DFT results

Within PET-OMAD-S (machine-learned potential), skutterudite As$_{12}$LaRu$_{4}$ is found to have a softest optical mode frequency at q = 0 (negative if unstable) of 45.82 cm-1. AsBiCaMg$_{2}$ [P3m1, No. 156] was studied in PET-OMat-S+D3(BJ) (machine-learned potential), where its bulk elastic modulus equals 45 GPa. Within r2SCAN+rVV10, CrBr3 [R-3] is found to have a maximum atom-resolved spin moment of 3.044 μ_B. In experiments on it, the ordered moment is 2.74 μB (rhombohedral layered, for Cr, 6 K, neutron powder diffraction). Within MACE-MPA-0 (machine-learned potential), Ag2TaNbO6 [R3] is found to have a C44 of 2.29 GPa and a ν$_{VRH}$ of 0.425.